At the HSE level, Nb₈In in I4/mmm shows a V/N of 18.3 Å³/atom. According to GGA-PBEsol, Hf2AlO5 in Cmcm has a V/N of 12.3 Å³/atom. As measured, unstrained SrAl2O4 (P21) has a volume of 13.71 Å³/atom (diffraction). At the GGA-PBEsol level, SrAl₂O₄ in P2₁ (-1% equibiaxial strain in (010)) shows a V/N of 13.5 Å³/atom. Measurements on Cs2PtCl6 (Fm-3m) find a volume of 29.35 Å³/atom (diffraction). At the vdW-DF3-opt1 level, vacancy-ordered double perovskite Cs₂PtCl₆ in Fm-3m shows a V/N of 28.1 Å³/atom.